DFT results

Q: What does DFT-LDA give for Mg and Si co-doped wurtzite GaN (16.7% and 16.7% of cation sites, respectively) ((0001) film, ε_xx = ε_yy = -2%, single SQS cell (Ga32Mg8Si8N48)) (remark: not checked against measurements)?
A: The lattice parameter a is 3.080 angstrom and the c-axis lattice parameter is 5.150 angstrom.

Experimentally, HfGa2 (I41/amd) has a = 4.046, c = 25.446 Å (diffraction).
Task: estimate the DFT (r2SCAN) result for HfGa2 (space group I41/amd, #141).
Answer: lattice parameter a 4.030 angstrom and c-axis lattice parameter 25.392 angstrom

Q: What does DFT-LDA give for layered hexagonal (held flat) AlN with Zn on 8.33% of the cation sites and Si on 8.33% of the cation sites (clamped to the wurtzite phase's (0001) plane at +1% biaxial strain, one quasi-random Al40Zn4Si4N48 cell) (remark: not checked against measurements)?
A: The lattice parameter a is 3.115 angstrom and the c-axis lattice parameter is 4.361 angstrom.

Q: What does DFT (r2SCAN) give for BaNi12B6 (space group R-3m, #166)?
A: The lattice parameter a (hexagonal setting) is 9.625 angstrom and the c_hex is 7.387 angstrom.

Q: What does DFT (PBEsol) give for wurtzite BeO doped with 41.7% Mg on the cation sites (cell and ions relaxed to zero stress, single Be28Mg20O48 SQS cell) (remark: not checked against measurements)?
A: The lattice parameter a is 2.975 angstrom and the c-axis lattice parameter is 4.595 angstrom.

In the lab, TiIr3 (Pm-3m) shows a = 3.845 Å (diffraction).
Task: estimate the RPBE result for L12 TiIr3 (space group Pm-3m).
Answer: lattice parameter a 3.893 angstrom

Task: estimate the DFT (PBEsol) result for zinc blende AlN with Ca on 4.17% of the cation sites and O on 4.17% of the anion sites (stress-free, one quasi-random Al46Ca2N46O2 cell) (remark: not checked against measurements).
Answer: lattice parameter a 4.406 angstrom

Q: What does DFT (PBEsol) give for Ca and Si co-doped wurtzite AlN (16.7% and 16.7% of cation sites, respectively) ((0001) film, ε_xx = ε_yy = +1%, single SQS cell (Al32Ca8Si8N48)) (remark: not checked against measurements)?
A: The lattice parameter a is 3.219 angstrom and the c-axis lattice parameter is 5.042 angstrom.

Q: What does DFT (r2SCAN) give for polar orthorhombic (Pca21) Hf0.5Zr0.5O2 with Sr on 6.25% of the cation sites and compensating vacancies on 3.12% of the O sites (stress-free, one quasi-random Hf15Zr15Sr2O62 cell) (remark: not checked against measurements)?
A: The lattice parameter a is 5.290 angstrom, the lattice constant b is 5.058 angstrom and the c-axis lattice parameter is 5.128 angstrom.

Q: What does DFT (PBEsol) give for cubic zinc-blende Al0.67Sc0.33N with 2.08% of the cations substituted by La (cell and ions relaxed to zero stress, single Al31Sc16LaN48 SQS cell) (remark: not checked against measurements)?
A: The lattice parameter a is 4.556 angstrom.

Q: What does DFT-LDA give for Ca and Ta co-doped wurtzite AlN (8.33% and 4.17% of cation sites, respectively) (cell and ions relaxed to zero stress, single Al42Ca4Ta2N48 SQS cell) (remark: not checked against measurements)?
A: The lattice parameter a is 3.160 angstrom and the c-axis lattice parameter is 4.994 angstrom.

Task: estimate the r²SCAN+rVV10 result for wurtzite AlN with Mg on 8.33% of the cation sites and Hf on 8.33% of the cation sites ((0001) film at +3% biaxial strain, one quasi-random Al40Mg4Hf4N48 cell) (remark: not checked against measurements).
Answer: lattice parameter a 3.266 angstrom and c-axis lattice parameter 4.869 angstrom

Q: What does DFT (PBEsol) give for Sc-doped zinc-blende ZnO (4.17% of cation sites) with 2.08% compensating cation vacancies (cell and ions relaxed to zero stress, single Zn45Sc2O48 SQS cell)?
A: The lattice parameter a is 4.559 angstrom.

Q: What does DFT (r2SCAN) give for YIr3 (space group R-3m, #166)?
A: The lattice parameter a (hexagonal setting) is 5.275 angstrom and the c_hex is 26.210 angstrom.

Q: What does r²SCAN+rVV10 give for wurtzite Al0.75Sc0.25N doped with 8.33% Ga on the cation sites ((0001) film, ε_xx = ε_yy = 0%, single SQS cell (Al32Sc12Ga4N48)) (remark: not checked against measurements)?
A: The lattice parameter a is 3.224 angstrom and the c-axis lattice parameter is 5.026 angstrom.

As measured, Ta2H (C222) has a = 3.359, c = 3.398 Å (β, pseudo-cubic cell, gamma 90.5 deg, on the paper's own axes).
Task: estimate the DFT (PBEsol) result for β-Ta2H (space group C222) (axes a < b < c).
Answer: lattice parameter a 3.377 angstrom, lattice parameter b 4.733 angstrom and c-axis lattice parameter 4.755 angstrom

Q: What does DFT (r2SCAN) give for AlN in the flat-layer P6_3/mmc-type hexagonal structure (planarity imposed), 4.17% of cation sites occupied by B (Al46B2N48 SQS supercell, one configuration, coherent with wurtzite (0001) at -1% biaxial strain) (remark: not checked against measurements)?
A: The lattice parameter a is 3.055 angstrom and the c-axis lattice parameter is 4.584 angstrom.

Task: estimate the DFT (r2SCAN) result for Al0.67Sc0.33N (wurtzite), Si content 12.5% of cation sites, compensating cation vacancies 4.17% of cation sites (cell and ions relaxed to zero stress, single Al24Sc16Si6N48 SQS cell) (remark: not checked against measurements).
Answer: lattice parameter a 3.247 angstrom and c-axis lattice parameter 5.000 angstrom

Q: What does DFT-LDA give for AlN (wurtzite), Hf content 6.25% of cation sites, compensating cation vacancies 2.08% of cation sites ((0001) film, ε_xx = ε_yy = -2%, single SQS cell (Al44Hf3N48)) (remark: not checked against measurements)?
A: The lattice parameter a is 3.060 angstrom and the c-axis lattice parameter is 5.031 angstrom.

Q: What does DFT (PBEsol) give for wurtzite Al0.67Sc0.33N with In on 2.08% of the cation sites (stress-free, one quasi-random Al31Sc16InN48 cell) (remark: not checked against measurements)?
A: The lattice parameter a is 3.275 angstrom and the c-axis lattice parameter is 4.996 angstrom.

In experiments on Ru3Sn7 (Im-3m), a = 9.351 Å (Ir3Sn7 type (D8f)).
Q: What does DFT (r2SCAN) give for Ru3Sn7 (space group Im-3m)?
A: The lattice parameter a is 9.396 angstrom.

As measured, PdIn (Pm-3m) has a = 3.243 Å.
Q: What does DFT (r2SCAN) give for PdIn (space group Pm-3m)?
A: The lattice parameter a is 3.2676 angstrom.

Q: What does DFT-LDA give for AlN in the flat-layer P6_3/mmc-type hexagonal structure (planarity imposed), 16.7% of cation sites occupied by Gd (Al40Gd8N48 SQS supercell, one configuration, coherent with wurtzite (0001) at +1% biaxial strain) (remark: not checked against measurements)?
A: The lattice parameter a is 3.240 angstrom and the c-axis lattice parameter is 4.592 angstrom.

Q: What does r²SCAN+rVV10 give for the perovskite phase of NaTaO3 (orthorhombic Pnma film, (001) epitaxy, isotropic in-plane strain 0%, pseudocubic axes b ≥ a) (remark: not checked against measurements)?
A: The lattice parameter a is 3.867 angstrom, the lattice parameter b is 3.867 angstrom, the c-axis lattice constant is 3.866 angstrom, the V_cell/Z is 57.81 Å3, the avg. ∠M–X–M (X = anion linking MX₆ octahedra) is 155.3 degrees and the maximum deviation from 90° of the angles between lattice vectors is 0.8 degrees.

Task: estimate the DFT (r2SCAN) result for Gd,Sc-codoped polar orthorhombic (Pca2_1) ZrO2 with Gd on 3.12% and Sc on 3.12% of the cation sites and compensating vacancies on 1.56% of the O sites (cell and ions relaxed to zero stress, single Zr30GdScO63 SQS cell) (remark: not checked against measurements).
Answer: lattice parameter a 5.288 angstrom, lattice constant b 5.085 angstrom and c-axis lattice parameter 5.120 angstrom

Q: What does DFT-LDA give for a (110) superlattice of rutile TiO2 and SnO2 (2 and 2 cation planes in turn, stress-free, space group P-1, the ideal rutile cell's axes a ≤ b) (remark: not checked against measurements)?
A: The lattice parameter a is 4.656 angstrom, the lattice parameter b is 4.665 angstrom, the c-axis lattice constant is 3.063 angstrom, the V_cell/Z is 33.26 Å3 and the maximum deviation from 90° of the angles between lattice vectors is 0.9 degrees.

Task: estimate the r²SCAN+rVV10 result for Ti-doped polar orthorhombic ZrO2 (Pca2₁) with Ti on 12.5% of cation sites (cell and ions relaxed to zero stress, single Zr28Ti4O64 SQS cell) (remark: not checked against measurements).
Answer: lattice parameter a 5.260 angstrom, lattice constant b 5.017 angstrom and c-axis lattice parameter 5.055 angstrom

Task: estimate the r²SCAN+rVV10 result for anatase TiO2 with 1 Ga for Ti and 1 interstitial H in 16 formula units (lowest arrangement found, stress-free, space group P1, the ideal anatase cell's axes a ≤ b) (remark: not checked against measurements).
Answer: lattice parameter a 3.774 angstrom, lattice parameter b 3.780 angstrom, c-axis lattice constant 9.546 angstrom, V_cell/Z 34.04 Å3 and maximum deviation from 90° of the angles between lattice vectors 0.1 degrees

Task: estimate the DFT-LDA result for TiO2:Mg (rutile, 1 Mg_Ti + 1 V_O in 8 f.u.) (lowest-energy arrangement considered, 0% biaxial epitaxial strain, (110) film, space group Cm, No. 8, ideal rutile axes ordered a ≤ b) (remark: not checked against measurements; for one orientation of the dopants).
Answer: lattice parameter a 4.565 angstrom, lattice parameter b 4.565 angstrom, c-axis lattice constant 2.952 angstrom, V_cell/Z 30.76 Å3 and maximum deviation from 90° of the angles between lattice vectors 1.5 degrees

In the lab, IrSn (P63/mmc) shows a = 3.988, c = 5.567 Å (NiAs type).
Task: estimate the DFT (r2SCAN) result for NiAs-type IrSn.
Answer: lattice parameter a 3.990 angstrom and c-axis lattice parameter 5.634 angstrom

Task: estimate the DFT-LDA result for layered hexagonal (held flat) AlN with Gd on 33.3% of the cation sites (clamped to the wurtzite phase's (0001) plane at -1% biaxial strain, one quasi-random Al32Gd16N48 cell) (remark: not checked against measurements).
Answer: lattice parameter a 3.294 angstrom and c-axis lattice parameter 5.086 angstrom

Task: estimate the DFT (PBEsol) result for wurtzite Zn0.67Mg0.33O with Na on 4.17% of the cation sites and compensating vacancies on 2.08% of the O sites (stress-free, one quasi-random Zn30Mg16Na2O47 cell) (remark: not checked against measurements).
Answer: lattice parameter a 3.266 angstrom and c-axis lattice parameter 5.185 angstrom